Pd by r2SCAN → bulk modulus 184 GPa; vs lab value: bulk modulus 180.8 GPa (fcc)
GeS, sheet, +1.6% uniaxial strain in its plane, at right angles to a shortest lattice vector by PBEsol → hole mass (harmonic mean over directions) 0.203 m_e, energy relative to the unstrained cell 0.214 meV/atom, uniaxial stress, positive in tension 0.170 N/m
ordered W0.25Mo0.75Se2 (Pmm2), -1.2% biaxial strain in the (010) plane by GFN1-xTB (tight binding) (remark: doubtful: it relaxed to a cell whose proportions differ from the given one's by over 8%) → energy relative to the unstrained cell 3.005 meV/atom, mean in-plane stress, positive in tension -2.066 GPa
ordered BiTe0.5Se0.5 (P3m1) by PBE+D3(BJ) → volume 31.1 Å³/atom
FePtPdNi intermetallic (Pmmm), +2.4% biaxial strain in the (100) plane, other dimensions held by PET-OMat-S (machine-learned potential) → energy relative to the unstrained cell 18.42 meV/atom, mean in-plane stress, positive in tension 8.621 GPa
MgZn3S4 (R-3m) by r2SCAN → calculated band gap 0.79 eV; vs lab value: Zn0.75Mg0.25S (alloy, P63mc): band gap 3.95 eV (film, 300 K, optical transmission)
PbSi7C8 (P3m1), -0.75% uniaxial strain along [0001] by PET-MAD-S 1.6 (machine-learned potential) → volume 11.2 Å³/atom
Sr2PdO3 (strontium palladium oxide) (Immm), +3.6% biaxial strain in the (001) plane by PBE → energy relative to the unstrained cell 22.75 meV/atom, mean in-plane stress, positive in tension 6.139 GPa
ordered Hf0.25Ti0.25Zr0.5O2 (Immm) by r2SCAN → lowest optical phonon at the zone centre (negative if imaginary) 61.06 cm⁻¹
α-quartz GeO2 by PBE+D3(BJ) → volume 13.7 Å³/atom; vs lab value: volume 13.54 Å³/atom (298 K, diffraction)
marcasite-type RuTe2 (Pnnm), +2.4% uniaxial strain along [100] by PET-MAD-S 1.6 (machine-learned potential) → energy relative to the unstrained cell 4.906 meV/atom, uniaxial stress, positive in tension 2.821 GPa
ordered Si0.5Ge0.5 (Imm2) by MACE-MPA-0 (machine-learned potential) → shear modulus (Hill average) 44.73 GPa, Young's modulus (Hill average) 112.8 GPa, Poisson's ratio (Hill average) 0.261, Vickers hardness (empirical estimate) 6.754 GPa, longitudinal speed of sound in a polycrystal 5.998 km/s, transverse speed of sound in a polycrystal 3.411 km/s